B3LYP run on Cu2 S1 Se2 Si1 (Cmc2_1) finished: calculated lowest direct bandgap = 2.22 eV, calculated E_gap with SO coupling = 1.96 eV, density ρ = 4.56 g/cm^3, formation energy with respect to competing phases = 26 meV/atom
r2SCAN, with independent particles run on Mo4 Nb5 Ta2 (C2/m) finished: imaginary refractive index k of the film at 193 nm = 3.05, index of refraction of the film at 193 nm = 1.00, absorber thickness for OD = 3 at λ = 193 nm = 36 nm
r2SCAN's bands fitted to HSE06's (with spin-orbit coupling) run on perovskite LaZrO2N finished: SOC-included HSE06 gap of the input bands = 2.84 eV
r²SCAN run on La2 O1 Sb1 (P4/nmm) finished: lowest Drude plasma frequency in any crystal direction = 1.32 eV, largest plasma energy ħω_p along any direction = 3.82 eV, ωp,a = 3.82 eV, ωp (E ∥ b) = 3.82 eV, intraband plasma frequency for c-axis polarisation = 1.32 eV, rms group velocity of electrons at the Fermi energy = 4.30 10⁵ m/s
r²SCAN run on Sr3TiNb4O15 (Pc) finished: G-modulus = 60 GPa, E-modulus = 155 GPa
r2SCAN+D4 run on telluronevskite (Bi3TeSe2) finished: heat of formation = -0.3 eV per atom
r2SCAN+DMFT at 600 K with a U on the anions, paramagnetic, from the conductivity under 0.5 eV run on Ti4N5 (I4/m), double counting: following, bands: r2scan, kelvin: 600, wavelength: 5000 finished: effective plasma frequency ωp from the DMFT optical spectral weight below 0.5 eV = 3.46 eV
r²SCAN run on LaSF (P4/nmm) finished: average volume per atom = 19 Å³/atom [experiment: volume 18.96 Å³/atom (diffraction)]
r²SCAN run on S3 Sr2 Zn1(210) surface (Pnma) finished: surface energy per unit area = 0.5 J/m^2
r2SCAN+rVV10 run on kyawthuite (BiSbO4) (C2/c) finished: maximum M2 (longitudinal acoustic mode) = 4.21 10⁻¹⁵ s³/kg, maximum Brillouin figure of merit n⁷p²/(ρv) = 95.0 10⁻⁹ m² s/kg, pressure coefficient of the mean refractive index = 2.93 10⁻³ per GPa, maximum stress-optic constant C = 8.48 per TPa
PBEsol with the coupling to phonons run on InTi3N2 (P63/mmc) finished: electronic specific heat coefficient γ = 12.03 mJ/(mol K²)
r2SCAN+rVV10 run on Pd3Te2 (Cmcm) finished: density ρ = 9.74 g/cm^3, formation energy with respect to competing phases = 46 meV/atom, cohesive energy = 3.99 eV per atom, total density of states (TDOS) at EF = 0.53 per eV per atom [experiment: density 9.87 g/cm³ (Rh3Te2 type, X-ray density, X-ray diffraction)]
r2SCAN's bands fitted to HSE06's (with spin-orbit coupling) run on Rb2HgSnTe4 (I-42m) finished: SOC-included HSE06 gap of the input bands = 1.00 eV
r²SCAN run on La3MgO (Pm-3m) finished: line resistivity at 8 nm linewidth and 300 K (square cross-section, r2SCAN with any spin-orbit coupling correction) = 34.8 uOhm cm, electron Drude lifetime τD at T = 300 K from r2SCAN, with spin–orbit correction if any = 9.8 fs, ρph(77 K) from Ziman's formula (r2SCAN, with any SOC correction) = 5.02 uOhm cm, plasma energy ħω_p calculated with r2SCAN, including any SOC shift = 4.38 eV, temperature coefficient of the phonon-limited resistivity at 300 K (r2SCAN, with any spin-orbit correction) = 0.352 % per K, ratio of worst-direction to best-direction resistivity in r2SCAN, after any SOC correction = 1.00
r²SCAN run on Ca2 Cl1 Fe1 O3 (P4/nmm) finished: average volume per atom = 14 Å³/atom [experiment: volume 14.44 Å³/atom (diffraction)]
PBEsol run on Ge1 Na1 Zn1 (Imm2) finished: ω_log = 8.4 meV, defect-free London length λL = 72 nm, superconducting coherence length in the clean limit = 159 nm, superconducting gap variation over the Fermi surface = 28 %, twice the first moment of the Eliashberg function α²F(ω) = 100 meV²